{"formula": "HfSi6C7", "sg": "R3m", "xc": "PET-OMAD-S (machine-learned potential)", "volume per atom [Å³ per atom]": 11.1}
{"formula": "MgI2", "sg": "R-3m", "case": "-0.8% biaxial strain in the (0001) plane", "xc": "vdW-DF", "volume per atom [Å³ per atom]": 36.4, "experimental value": "unstrained MgI2 (P-3m1): volume 34.18 Å³/atom (150 K, diffraction)"}